At the r²SCAN level, Sb2O5 [C2/c, monoclinic] shows a computed min. direct gap of 2.14 eV.
According to HSE, barium mercury selenide (BaHgSe2) [C2/m, monoclinic] has a computed min. direct gap of 2.44 eV. When BaHgSe2 (Pmc21) is measured, the band gap is 1.56 eV (optical diffuse reflectance spectroscopy).
At the HSE level, potassium yttrium telluride (KYTe2) [R-3m, rhombohedral] shows a computed min. direct gap of 3.03 eV, a D_calc of 4.46 g/cm^3 and an energy relative to competing phases of -142 meV/atom.
According to HSE, LuBi2O4Br [P4/mmm, tetragonal] has a computed min. direct gap of 2.78 eV.
According to GGA-PBE, Cs2GeF6 [P6_3mc, hexagonal] has a computed min. direct gap of 5.98 eV.
According to r²SCAN, B2O3 [I4_122, tetragonal] has a computed min. direct gap of 7.85 eV.
According to HSE, Zr2Pt2GaSb [Pmn21] has a computed min. direct gap of 1.32 eV.
At the r2SCAN+U level, iron fluoride (FeF3) [P4_2/mnm, tetragonal] shows a computed min. direct gap of 4.02 eV.
According to HSEsol, HfGeCl8 [P-1] has a computed min. direct gap of 5.52 eV, a computed Eg^SOC of 5.46 eV, a D_calc of 2.58 g/cm^3 and an energy relative to competing phases of 2 meV/atom.
At the HSE level, sodium silver chloride (Na5Ag2Cl7) [I4/mmm, tetragonal] shows a computed min. direct gap of 5.00 eV.
According to r2SCAN+rVV10, mcconnellite (CuCrO2) has a computed min. direct gap of 2.19 eV. As measured, CuCrO2 (R-3m) has a smallest direct gap of 3.24 eV (powder, 295 K, diffuse reflectance).
According to HSE, orthorhombic BiF3 has a computed min. direct gap of 6.27 eV.
At the GGA-PBE level, cadmium phosphide (CdP4) [P2_1/c, monoclinic] shows a computed min. direct gap of 0.63 eV. As measured, it has a band gap of 1.0 eV (monoclinic).
At the HSE level, potassium tantalum oxide (KTaO3) [Ima2, orthorhombic] shows a computed min. direct gap of 5.39 eV. Experimentally, KTaO3 (Pm-3m) has a smallest direct gap of 4.15 eV (295 K, spectroscopic ellipsometry).
According to HSE, beryllium hafnium oxide (BeHfO3) [R-3c, rhombohedral] has a computed min. direct gap of 6.78 eV, a D_calc of 7.48 g/cm^3 and an energy relative to competing phases of 123 meV/atom.
At the HSE level, Na6VO5Br [F-43m, cubic] shows a computed min. direct gap of 4.15 eV.
At the r2SCAN+U level, Cs2CoSiO4 [Cmc2_1, orthorhombic] shows a computed min. direct gap of 3.54 eV.
At the r2SCANh level, BaPb2TeO6 [R3] shows a computed min. direct gap of 3.94 eV, a D_calc of 8.09 g/cm^3 and an energy relative to competing phases of 21 meV/atom.
At the r²SCAN level, platinum selenide (PtSe2) [P-3m1, trigonal] shows a computed min. direct gap of 0.86 eV.
According to r²SCAN, Na4Mn3CdAs4 [P-42m] has a computed min. direct gap of 1.06 eV.
At the GGA-PBE level, sodium neptunium oxide (Na4NpO5) [I4/m, tetragonal] shows a computed min. direct gap of 1.03 eV.
At the HSE level, Zr2TeBr6 [C2/m, monoclinic] shows a computed min. direct gap of 1.87 eV.
At the r2SCAN+U level, LiMnO(SO4) [P-1] shows a computed min. direct gap of 1.23 eV.
According to GGA-PBE, KB5C [P4/nmm, tetragonal] has a computed min. direct gap of 1.07 eV.